DFT results

MACE-MPA-0 (machine-learned potential) run on NbNi4Ti (F-43m, no. 216) finished: polycrystalline shear modulus in the Voigt-Reuss-Hill approximation = 81.87 GPa, Young's modulus E in the Hill approximation = 215.0 GPa, elastic stiffness c11 = 281.1 GPa, elastic stiffness c12 = 146.6 GPa, elastic stiffness c44 = 93.41 GPa
AM05 run on MnNiGeSn (F-43m) finished: density of states N(E) averaged over approximately E_F ± 0.2 eV = 0.962 states/eV per atom, mean magnitude of the group velocity on the Fermi surface = 3.368 10⁵ m/s, spin polarization ratio near the Fermi energy = -28.94 %, highest spin magnetic moment among all atomic sites = 3.504 μ_B
PBE+D3(BJ) run on hexagonal close-packed Al finished: volume per atom = 16 Å³ per atom; vs expt.: Al (Fm-3m): volume = 16.60 Å³/atom (diffraction)
PET-MAD-S 1.6 (machine-learned potential) run on macedonite (O3PbTi) finished: volume per atom = 13 Å³ per atom; vs expt.: volume = 12.67 Å³/atom (158 K, diffraction)
r2SCAN+D3(BJ) run on AgCl2Li (R3m, no. 160) (remark: doubtful: it includes the strain energy of another functional's geometry) finished: E_form = -1.3 eV/atom
PBE run on NaLiSb2F12 (R-3m), +1.6% biaxial strain in the (10-10) plane, other dimensions held finished: total energy per atom referenced to zero strain = 0.484 meV per atom, ⟨σ_∥⟩ (tension positive) = 0.826 GPa
WC run on Co5Cu3 (Pmm2, no. 25) finished: calculated band-gap energy = 0.0 eV
PET-OMAD-S (machine-learned potential) run on GeSc2SeTe3 (Imm2, no. 44) (remark: without LO-TO splitting) finished: highest optical phonon frequency at Γ = 223 cm-1